DFT results

Within Boltzmann equation in r2SCAN, orthorhombic Sc2SrO4 in Cmcm, orthorhombic is found to have a proportion of κL due to wave-like phonon tunnelling at 300 K (Boltzmann equation, r2SCAN) of 4.93 %, a lattice thermal conductivity anisotropy κ_max/κ_min at 300 K (r2SCAN) of 1.63, a smallest principal value of the lattice thermal conductivity tensor at 300 K calculated with the r²SCAN functional of 6.90 W/(m K), a mean relative phonon linewidth at 300 K (r2SCAN) of 1.9 % and an average κL at 300 K (BTE, r2SCAN) of 8.69 W/(m K). monoclinic ZnLi2GeO4 in Pc, monoclinic was studied in Boltzmann equation in r2SCAN, where its proportion of κL due to wave-like phonon tunnelling at 300 K (Boltzmann equation, r2SCAN) equals 1.68 %, its max/min LTC anisotropy at 300 K (DFT-r2SCAN + BTE) equals 1.23, its lattice contribution to the thermal conductivity along the least conducting axis at 300 K, calculated by solving the BTE with the r²SCAN functional equals 12.38 W/(m K), its mean relative phonon linewidth at 300 K (r2SCAN) equals 1.1 % and its directionally averaged lattice contribution to the thermal conductivity at 300 K (DFT, r2SCAN) equals 13.56 W/(m K). rhombohedral GaInZn3O6 in R3m, rhombohedral was studied in Boltzmann equation in r2SCAN, where its proportion of κL due to wave-like phonon tunnelling at 300 K (Boltzmann equation, r2SCAN) equals 1.00 %, its max/min LTC anisotropy at 300 K (DFT-r2SCAN + BTE) equals 1.94, its lattice contribution to the thermal conductivity along the least conducting axis at 300 K, calculated by solving the BTE with the r²SCAN functional equals 14.35 W/(m K), its mean relative phonon linewidth at 300 K (BTE, r2SCAN) equals 1.20 %, its average κL at 300 K (BTE, r2SCAN) equals 23.37 W/(m K) and its isotropically averaged lattice contribution to the thermal conductivity for a crystallite size of 20 nm at 300 K (DFT, r2SCAN) equals 5.77 W/(m K). Within Boltzmann equation in r2SCAN, PrZnSbO in P4/nmm is found to have a proportion of κL due to wave-like phonon tunnelling at 300 K (Boltzmann equation, r2SCAN) of 3.49 %, a max/min LTC anisotropy at 300 K (DFT-r2SCAN + BTE) of 2.37, a lattice contribution to the thermal conductivity along the least conducting axis at 300 K, calculated by solving the BTE with the r²SCAN functional of 1.87 W/(m K), a mean relative phonon linewidth at 300 K (BTE, r2SCAN) of 2.42 %, an average κL at 300 K (BTE, r2SCAN) of 3.57 W/(m K) and an isotropically averaged lattice contribution to the thermal conductivity for a crystallite size of 20 nm at 300 K (DFT, r2SCAN) of 1.91 W/(m K). Within Boltzmann equation in r2SCAN, monoclinic K2AsS3 in C2/m, monoclinic is found to have a proportion of κL due to wave-like phonon tunnelling at 300 K (Boltzmann equation, r2SCAN) of 18.86 %, a max/min LTC anisotropy at 300 K (DFT-r2SCAN + BTE) of 1.36, a lattice contribution to the thermal conductivity along the least conducting axis at 300 K, calculated by solving the BTE with the r²SCAN functional of 0.77 W/(m K), a mean relative phonon linewidth at 300 K (BTE, r2SCAN) of 4.41 % and a directionally averaged lattice contribution to the thermal conductivity at 300 K (DFT, r2SCAN) of 0.90 W/(m K). Within Boltzmann equation in r2SCAN+rVV10, trigonal Cd2TeS in P3m1, trigonal is found to have a proportion of κL due to wave-like phonon tunnelling at 300 K (Boltzmann equation, r2SCAN) of 1.29 %, a max/min LTC anisotropy at 300 K (DFT-r2SCAN + BTE) of 1.32, a lattice contribution to the thermal conductivity along the least conducting axis at 300 K, calculated by solving the BTE with the r²SCAN functional of 3.06 W/(m K), a mean relative phonon linewidth at 300 K (BTE, r2SCAN) of 2.39 % and an average κL at 300 K (BTE, r2SCAN) of 3.72 W/(m K). monoclinic Mo2ZrO8 in C2/m, monoclinic was studied in Boltzmann equation in r2SCAN+rVV10, where its proportion of κL due to wave-like phonon tunnelling at 300 K (Boltzmann equation, r2SCAN) equals 22.00 %, its r2SCAN+rVV10 anisotropy ratio (max/min) of the lattice thermal conductivity at 300 K equals 1.75, its lattice contribution to the thermal conductivity along the least conducting axis at 300 K, calculated by solving the BTE with the r²SCAN functional equals 1.46 W/(m K), its mean relative phonon linewidth at 300 K (dispersion-corrected r2SCAN) equals 5.0 % and its average κL at 300 K (BTE, r2SCAN) equals 2.00 W/(m K). sphalerite (ZnS) was studied in Boltzmann equation in r2SCAN+rVV10, where its proportion of κL due to wave-like phonon tunnelling at 300 K (Boltzmann equation, r2SCAN) equals 1.14 %, its max/min LTC anisotropy at 300 K (DFT-r2SCAN + BTE) equals 1.00, its lattice contribution to the thermal conductivity along the least conducting axis at 300 K, calculated by solving the BTE with the r²SCAN functional equals 38.61 W/(m K), its mean relative phonon linewidth at 300 K (BTE, r2SCAN) equals 1.53 % and its direction-averaged lattice thermal conductivity κL at 300 K from dispersion-corrected r2SCAN equals 38.6 W/(m K). Experiment gives it a thermal conductivity of 27 W/(m K) (cubic, single crystal, undoped). monoclinic Ni3Ca2O8 in C2/m, monoclinic was studied in Boltzmann equation in r2SCAN, where its proportion of κL due to wave-like phonon tunnelling at 300 K (Boltzmann equation, r2SCAN) equals 1.24 %, its max/min LTC anisotropy at 300 K (DFT-r2SCAN + BTE) equals 1.60, its smallest principal value of the lattice thermal conductivity tensor at 300 K calculated with the r²SCAN functional equals 14.5 W/(m K), its mean relative phonon linewidth at 300 K (BTE, r2SCAN) equals 0.66 % and its average κL at 300 K (BTE, r2SCAN) equals 19.42 W/(m K). Within Boltzmann equation in r2SCAN, orthorhombic TaMg2N3 in Cmc21, orthorhombic is found to have a proportion of κL due to wave-like phonon tunnelling at 300 K (Boltzmann equation, r2SCAN) of 0.45 %, a max/min LTC anisotropy at 300 K (DFT-r2SCAN + BTE) of 1.20, a lattice contribution to the thermal conductivity along the least conducting axis at 300 K, calculated by solving the BTE with the r²SCAN functional of 31.37 W/(m K), a mean relative phonon linewidth at 300 K (BTE, r2SCAN) of 0.59 % and a directionally averaged lattice contribution to the thermal conductivity at 300 K (DFT, r2SCAN) of 33.75 W/(m K). Within Boltzmann equation in r2SCAN+rVV10, orthorhombic CrOF in Pmmn, orthorhombic is found to have a proportion of κL due to wave-like phonon tunnelling at 300 K (Boltzmann equation, r2SCAN) of 0.25 % and a mean relative phonon linewidth at 300 K (dispersion-corrected r2SCAN) of 0.6 %. orthorhombic ScCuSrTe3 in Cmcm, orthorhombic was studied in Boltzmann equation in r2SCAN+rVV10, where its proportion of κL due to wave-like phonon tunnelling at 300 K (Boltzmann equation, r2SCAN) equals 9.44 %, its max/min LTC anisotropy at 300 K (DFT-r2SCAN + BTE) equals 2.61, its lattice contribution to the thermal conductivity along the least conducting axis at 300 K, calculated by solving the BTE with the r²SCAN functional equals 1.06 W/(m K), its mean relative phonon linewidth at 300 K (BTE, r2SCAN) equals 2.91 % and its average κL at 300 K (BTE, r2SCAN) equals 1.70 W/(m K). LaSc3Te6 in P21/m was studied in Boltzmann equation in r2SCAN, where its proportion of κL due to wave-like phonon tunnelling at 300 K (Boltzmann equation, r2SCAN) equals 12.95 %, its max/min LTC anisotropy at 300 K (DFT-r2SCAN + BTE) equals 2.37, its smallest principal value of the lattice thermal conductivity tensor at 300 K calculated with the r²SCAN functional equals 0.96 W/(m K), its mean relative phonon linewidth at 300 K (BTE, r2SCAN) equals 2.06 % and its average κL at 300 K (BTE, r2SCAN) equals 1.55 W/(m K). Within Boltzmann equation in r2SCAN+rVV10, tetragonal AlInSb2 in P-4m2, tetragonal is found to have a proportion of κL due to wave-like phonon tunnelling at 300 K (Boltzmann equation, r2SCAN) of 0.28 %, a max/min LTC anisotropy at 300 K (DFT-r2SCAN + BTE) of 1.26, a lattice contribution to the thermal conductivity along the least conducting axis at 300 K, calculated by solving the BTE with the r²SCAN functional of 13.75 W/(m K), a mean relative phonon linewidth at 300 K (BTE, r2SCAN) of 0.57 % and a direction-averaged lattice thermal conductivity κL at 300 K from dispersion-corrected r2SCAN of 16.2 W/(m K). Within Boltzmann equation in r2SCAN, delafossite GaCuO2 in R-3m, rhombohedral is found to have a proportion of κL due to wave-like phonon tunnelling at 300 K (Boltzmann equation, r2SCAN) of 0.48 %, a lattice thermal conductivity anisotropy κ_max/κ_min at 300 K (r2SCAN) of 1.8, a smallest principal value of the lattice thermal conductivity tensor at 300 K calculated with the r²SCAN functional of 23.43 W/(m K), a mean relative phonon linewidth at 300 K (r2SCAN) of 1.7 % and an average κL at 300 K (BTE, r2SCAN) of 29.69 W/(m K). wurtzite BeO was studied in Boltzmann equation in r2SCAN, where its proportion of κL due to wave-like phonon tunnelling at 300 K (Boltzmann equation, r2SCAN) equals 0.03 %, its max/min LTC anisotropy at 300 K (DFT-r2SCAN + BTE) equals 1.01, its lattice contribution to the thermal conductivity along the least conducting axis at 300 K, calculated by solving the BTE with the r²SCAN functional equals 377.05 W/(m K), its mean relative phonon linewidth at 300 K (BTE, r2SCAN) equals 0.18 % and its directionally averaged lattice contribution to the thermal conductivity at 300 K (DFT, r2SCAN) equals 379.65 W/(m K). In the lab, BeO (P63mc) shows a thermal conductivity of 250 W/(m K) (wurtzite, ceramic). Within Boltzmann equation in r2SCAN, Al2GeS in I-42d is found to have a proportion of κL due to wave-like phonon tunnelling at 300 K (Boltzmann equation, r2SCAN) of 1.40 %, a lattice thermal conductivity anisotropy κ_max/κ_min at 300 K (r2SCAN) of 1.07, a smallest principal value of the lattice thermal conductivity tensor at 300 K calculated with the r²SCAN functional of 16.33 W/(m K), a mean relative phonon linewidth at 300 K (r2SCAN) of 0.7 % and an average κL at 300 K (BTE, r2SCAN) of 16.71 W/(m K). calcite-type ScBO3 in R-3c was studied in Boltzmann equation in r2SCAN, where its proportion of κL due to wave-like phonon tunnelling at 300 K (Boltzmann equation, r2SCAN) equals 2.29 %, its max/min LTC anisotropy at 300 K (DFT-r2SCAN + BTE) equals 1.07, its smallest principal value of the lattice thermal conductivity tensor at 300 K calculated with the r²SCAN functional equals 17.13 W/(m K), its mean relative phonon linewidth at 300 K (BTE, r2SCAN) equals 1.09 % and its average κL at 300 K (BTE, r2SCAN) equals 17.94 W/(m K). Experiment gives it a thermal conductivity of 23 W/(m K) (along c, 300 K, absolute steady-state longitudinal heat flow). Within Boltzmann equation in r2SCAN, hexagonal Zr2N2Se in P63/mmc, hexagonal is found to have a proportion of κL due to wave-like phonon tunnelling at 300 K (Boltzmann equation, r2SCAN) of 0.67 %, a lattice thermal conductivity anisotropy κ_max/κ_min at 300 K (r2SCAN) of 1.75, a smallest principal value of the lattice thermal conductivity tensor at 300 K calculated with the r²SCAN functional of 12.2 W/(m K), a mean relative phonon linewidth at 300 K (r2SCAN) of 0.9 % and an average κL at 300 K (BTE, r2SCAN) of 18.27 W/(m K). cotunnite-type CaF2 was studied in Boltzmann equation in r2SCAN, where its proportion of κL due to wave-like phonon tunnelling at 300 K (Boltzmann equation, r2SCAN) equals 23.36 %, its max/min LTC anisotropy at 300 K (DFT-r2SCAN + BTE) equals 1.07, its lattice contribution to the thermal conductivity along the least conducting axis at 300 K, calculated by solving the BTE with the r²SCAN functional equals 2.72 W/(m K), its mean relative phonon linewidth at 300 K (BTE, r2SCAN) equals 4.56 % and its directionally averaged lattice contribution to the thermal conductivity at 300 K (DFT, r2SCAN) equals 2.83 W/(m K). In the lab, CaF2 (Fm-3m) shows a thermal conductivity of 10 W/(m K) (300 K). monoclinic Ga2Cu2SeS3 in C2, monoclinic was studied in Boltzmann equation in r2SCAN, where its proportion of κL due to wave-like phonon tunnelling at 300 K (Boltzmann equation, r2SCAN) equals 1.00 %, its max/min LTC anisotropy at 300 K (DFT-r2SCAN + BTE) equals 1.16, its lattice contribution to the thermal conductivity along the least conducting axis at 300 K, calculated by solving the BTE with the r²SCAN functional equals 8.37 W/(m K), its mean relative phonon linewidth at 300 K (BTE, r2SCAN) equals 2.50 % and its directionally averaged lattice contribution to the thermal conductivity at 300 K (DFT, r2SCAN) equals 9.08 W/(m K). Hg2BeTe3 in Cmc21 was studied in Boltzmann equation in r2SCAN+rVV10, where its proportion of κL due to wave-like phonon tunnelling at 300 K (Boltzmann equation, r2SCAN) equals 11.65 %, its max/min LTC anisotropy at 300 K (DFT-r2SCAN + BTE) equals 1.23, its lattice contribution to the thermal conductivity along the least conducting axis at 300 K, calculated by solving the BTE with the r²SCAN functional equals 0.64 W/(m K), its mean relative phonon linewidth at 300 K (BTE, r2SCAN) equals 4.61 % and its direction-averaged lattice thermal conductivity κL at 300 K from dispersion-corrected r2SCAN equals 0.716 W/(m K). orthorhombic TiSc2O5 in Cmc21, orthorhombic was studied in Boltzmann equation in r2SCAN, where its proportion of κL due to wave-like phonon tunnelling at 300 K (Boltzmann equation, r2SCAN) equals 7.13 %, its max/min LTC anisotropy at 300 K (DFT-r2SCAN + BTE) equals 1.23, its lattice contribution to the thermal conductivity along the least conducting axis at 300 K, calculated by solving the BTE with the r²SCAN functional equals 7.71 W/(m K), its mean relative phonon linewidth at 300 K (BTE, r2SCAN) equals 2.22 %, its average κL at 300 K (BTE, r2SCAN) equals 8.85 W/(m K) and its isotropically averaged lattice contribution to the thermal conductivity for a crystallite size of 20 nm at 300 K (DFT, r2SCAN) equals 3.75 W/(m K). Within Boltzmann equation in r2SCAN, tetragonal SrLi2SiTe4 in I-42m, tetragonal is found to have a proportion of κL due to wave-like phonon tunnelling at 300 K (Boltzmann equation, r2SCAN) of 6.46 %, a max/min LTC anisotropy at 300 K (DFT-r2SCAN + BTE) of 1.32, a lattice contribution to the thermal conductivity along the least conducting axis at 300 K, calculated by solving the BTE with the r²SCAN functional of 1.09 W/(m K), a mean relative phonon linewidth at 300 K (BTE, r2SCAN) of 2.71 % and a directionally averaged lattice contribution to the thermal conductivity at 300 K (DFT, r2SCAN) of 1.32 W/(m K).